First-principles data

cubic ScCo₂ (Fd3̄m) | PBEsol | Sc spin moment: 0.00 μ_B | Co spin moment: 0.00 μ_B
cubic ScNi₂ (Fd3̄m) | r2SCANh | Sc spin moment: 0.17 μ_B | Ni spin moment: 0.15 μ_B
hcp Sc (P6₃/mmc) | PBE+D3 | Sc spin moment: 0.00 μ_B
C14 ScFe2 (P63/mmc) | PBE0 | Sc spin moment: 0.84 μ_B | Fe spin moment: 2.98 μ_B
Ni3Sn-type Sc₃In | PBEsol | Sc spin moment: 0.32 μ_B [experiment: ordered moment 0.066 μB (for Sc, magnetisation)]
hexagonal Sc₂Al (P6₃/mmc) | HSE06 | Sc spin moment: 0.28 μ_B
tetragonal Sc₂Co (I4/mcm) | r2SCAN+D4 | Sc spin moment: 0.00 μ_B | Co spin moment: 0.83 μ_B